Calculated properties

crystal  symmetry  functional  remark  result  observed
hexagonal InHf2(10-12) surface  P63/mmc  r²SCAN  -  surface energy σ 1.58 J m⁻²  -
monoclinic bismuth sesquioxide(10-1) surface  C2  r²SCAN  -  ionization energy 5.18 eV  -
monoclinic nickel tungsten oxide  P2/c  r²SCAN+rVV10  -  maximum atomic magnetic moment μ_max 1.63 Bohr magnetons; magnetization 0.00 T; FM stabilisation energy against the most favourable competing order -17 meV per magnetic atom  ordered moment = 2.25 μB (for Ni, by neutron diffraction, on a single crystal)
orthorhombic Th4Ge3Bi  Pmmm  r²SCAN+rVV10  -  mean atomic volume 29.5 Å³ per atom  -
MgAu2InSn2  P-4m2  r²SCAN  -  formation energy per atom -0.34 eV per atom  -
tetragonal Cu2Pd2Y5  I4/mmm  r²SCAN  the magnetic order is undecided  maximum atomic magnetic moment μ_max 0.24 Bohr magnetons; magnetization 0.07 T; magnitude of the spin polarisation P at the Fermi energy 13 %; FM stabilisation energy against the most favourable competing order 5 meV per magnetic atom  -
rhombohedral CrSc3O6  R-3  r²SCANh  -  calculated E_gap 4.43 eV  -
monoclinic Hf6Sc4RbCsN12  P2/m  PBEsol  -  calculated E_gap 0.00 eV  -